{"compound": "orthorhombic lanthanum tantalate", "system": "biaxial ε∥ = +1.5%, (001) plane", "method": "PBE", "remark": "doubtful", "mean electron effective mass [electron masses]": 1.49}
{"compound": "VSnS4", "space_group": "P-3m1", "system": "-2% uniaxial strain along [1-100]", "method": "LDA", "remark": "doubtful", "density of states within about 0.2 eV of the Fermi level [states/eV per atom]": 0.300, "spin polarisation near the Fermi level [%]": 68.88}
{"compound": "ferric vanadate", "space_group": "Cmcm", "system": "+1.5% [010]/[001] shear strain", "method": "PET-OMat-S (machine-learned potential)", "energy relative to the unstrained cell [meV/atom]": 0.507, "shear stress [GPa]": 0.842}
{"compound": "C5Si", "space_group": "P3m1", "method": "PBEsol", "volume [Å³ per atom]": 7.2}
{"compound": "InGa3Te4", "space_group": "P3m1", "system": "+1% uniaxial strain along [1-100]", "method": "LDA", "remark": "doubtful: the gap is so narrow that the bands may be crossed or inverted", "computed smallest direct gap [eV]": 0.052}
{"compound": "2H-aluminum phosphide", "method": "r2SCAN", "remark": "without LO-TO splitting", "highest zone-center phonon frequency [cm⁻¹]": 438}
{"compound": "ordered Mg0.25Zn0.75O", "space_group": "P3m1", "system": "biaxial ε∥ = +2.4%, (11-20) plane", "method": "rigid-ion Morse (force field)", "remark": "without LO-TO splitting", "highest zone-center phonon frequency [cm⁻¹]": 664}
{"compound": "In3N8Sc2Y3", "space_group": "Cm", "system": "(010) in-plane biaxial strain of +3%, no out-of-plane cell relaxation", "method": "PET-OMAD-S (machine-learned potential)", "energy relative to the unstrained cell [meV/atom]": 27.18, "mean in-plane stress, positive in tension [GPa]": 10.66}
{"compound": "BiFeMoP", "space_group": "P3m1", "method": "PBE", "density of states at the Fermi level [states/eV per atom]": 0.993, "mean Fermi velocity [10⁵ m/s]": 2.268, "spin polarisation near the Fermi level [%]": -49.54, "largest spin moment on one atom [μB]": 1.272}
{"compound": "Cl3PSc2", "space_group": "P4/mmm", "method": "PBEsol", "lowest optical phonon at the zone centre (negative if imaginary) [cm⁻¹]": 77.65}
{"compound": "AgAlTe2", "space_group": "Pm", "method": "PBEsol", "lattice constant a [Å]": 7.408, "lattice constant b [Å]": 7.802, "lattice constant c [Å]": 7.467, "density [g/cm³]": 6.012, "mean distance to the nearest neighbour [Å]": 2.704, "β of the conventional cell [°]": 93.19}
{"compound": "Cd4SSe2Te", "space_group": "P3m1", "method": "PBEsol", "formation energy [eV per atom]": -0.52}
{"compound": "F6PbZn", "space_group": "P4/mmm", "method": "PBE+D3(BJ)", "formation energy [eV per atom]": -1.85}
{"compound": "ordered In0.5Al0.5Sb", "space_group": "R3m", "system": "fixed GaAlSb2 cell", "method": "HSE06", "computed smallest direct gap [eV]": 1.497}
{"compound": "CoMoNiTi", "space_group": "F-43m", "method": "EAM (force field)", "shear modulus (Hill average) [GPa]": 34.83, "Young's modulus (Hill average) [GPa]": 96.52, "elastic constant C11 [GPa]": 152.3, "elastic constant C12 [GPa]": 134.9, "elastic constant C44 [GPa]": 79.11, "Poisson's ratio (Hill average)": 0.386}
{"compound": "AlInN4Y2", "space_group": "Cm", "method": "LDA", "volume [Å³ per atom]": 12.4}
{"compound": "CGa2S", "space_group": "R3m", "system": "uniaxial [0001] strain of +2%", "method": "AM05", "energy relative to the unstrained cell [meV/atom]": 2.200, "uniaxial stress, positive in tension [GPa]": 1.977}
{"compound": "O4Sr2Zr", "space_group": "Pbam", "system": "biaxial ε∥ = -0.5%, (010) plane", "method": "PBE", "volume [Å³ per atom]": 15.3}
{"compound": "BCd2LaRu2", "space_group": "P4/mmm", "system": "(001) in-plane biaxial strain of +4.5%, no out-of-plane cell relaxation", "method": "PBEsol", "density of states within about 0.2 eV of the Fermi level [states/eV per atom]": 0.627, "energy relative to the unstrained cell [meV/atom]": 66.10, "mean in-plane stress, positive in tension [GPa]": 11.79}
{"compound": "MgZnO2", "space_group": "R-3m", "system": "-1.5% uniaxial strain along [11-20]", "method": "r2SCAN", "energy relative to the unstrained cell [meV/atom]": 1.835, "uniaxial stress, positive in tension [GPa]": -4.174}
{"compound": "KLiMn3O6", "space_group": "C2", "method": "LDA", "remark": "doubtful: the run may have ended in a false, metastable or unconverged electronic or spin state", "net magnetic moment [μB per atom]": 0.45}
{"compound": "1T-PtSe2", "space_group": "P-3m1", "expt.": "volume 20.18 Å³/atom (diffraction)", "method": "vdW-DF-C09", "volume [Å³ per atom]": 20.5}
{"compound": "elpasolite cesium sodium yttrium chloride", "system": "at 1.5 GPa", "expt.": "Cs2NaYCl6 (Fm-3m) at ambient pressure: volume 30.97 Å³/atom (diffraction)", "method": "LDA", "volume [Å³ per atom]": 26.9}
{"compound": "AsGaIn3Sb3", "space_group": "Pmm2", "system": "[010] axis strained by +1.6%, remaining dimensions unchanged", "method": "PBEsol", "energy relative to the unstrained cell [meV/atom]": 1.749, "uniaxial stress, positive in tension [GPa]": 1.196}